How well do first-principles methods describe NaSn2F5 (P42/nbc)?

### Volume
| source | value | notes |
|---|---|---|
| r2SCAN meta-GGA | 17.21 Å³/atom | calculated |
| lab | 17.40 Å³/atom | diffraction |